First-principles data

Formula, Space group, Case, Theory, Remark, Result, experiment
rhombohedral LuSc3O6, R3, -, mBEEF, -, volume 12.4 Å³/atom, -
trigonal TiV2Rh9, P-3m1, -, PET-OMAD-S (machine-learned potential), -, minimum optical phonon frequency ω_min at the Γ point (imaginary modes negative) 105.9 cm^-1, -
AlB2-type CaSi2, -, under 2.5 GPa, DFT (LDA), -, minimum optical phonon frequency ω_min at the Γ point (imaginary modes negative) -51.19 cm^-1, -
iridarsenite (IrAs2), P21/c, -, PET-OMAD-S (machine-learned potential), -, G_VRH 94.04 GPa; Young's modulus E in the Hill approximation 234.2 GPa; Poisson's ratio (Hill) 0.245; longitudinal wave velocity of the polycrystalline aggregate 5.075 km/s; polycrystalline transverse sound velocity 2.948 km/s; Debye temperature derived from elastic moduli 375.1 K, -
B2GaAl2N5, I-4m2, -, PET-OMAD-S+D3(BJ) (machine-learned potential), -, bulk elastic modulus 253 GPa, -
rhombohedral CsSbSTe, R3m, -, DFT-HSE06, without LO-TO splitting, highest optical phonon frequency at Γ 212 cm^-1, -
rhombohedral CsBrI2, R-3m, -, DFT-r2SCAN, -, static dielectric constant 9.2, -
monoclinic In4As2NP, Cm, -, DFT (LDA), -, formation energy per atom -0.07 eV per atom, -
orthorhombic Ta4ZnPd5, Cmmm, -, r2SCAN+rVV10, -, volume 15.6 Å³/atom, -
tetragonal Rb2GaAlO4, I-4, -, DFT-PBEsol, -, Debye temperature derived from elastic moduli 351.6 K, -
rhombohedral CsPbI3, R-3c, -, DD-RSH-CAM, -, calculated electronic band gap 2.60 eV, -
tetragonal BaAu3Si, I4mm, -, DFT-PBEsol, -, formation energy per atom -0.55 eV per atom, -
cubic ordered Hf0.5Ti0.5V2, F-43m, -, DFT (LDA), -, volume 14.6 Å³/atom, -
rhombohedral Cd2Hg2ZnS5, R3m, -, PET-OMAD-S (machine-learned potential), -, formation energy per atom -0.47 eV per atom, -
orthorhombic CsLiCu2Br4, I222, uniaxial [100] strain of +0.5%, DFT-r2SCAN, -, calculated Eg^dir 3.062 eV, -
monoclinic wolframite-type CuWO4, P2/c, -, PET-OMat-S (machine-learned potential), not the ground state; without LO-TO splitting, highest optical phonon frequency at Γ 851 cm^-1, "CuWO4 (P-1): highest zone-centre phonon 905.9 cm⁻¹ (single crystal, Raman scattering)"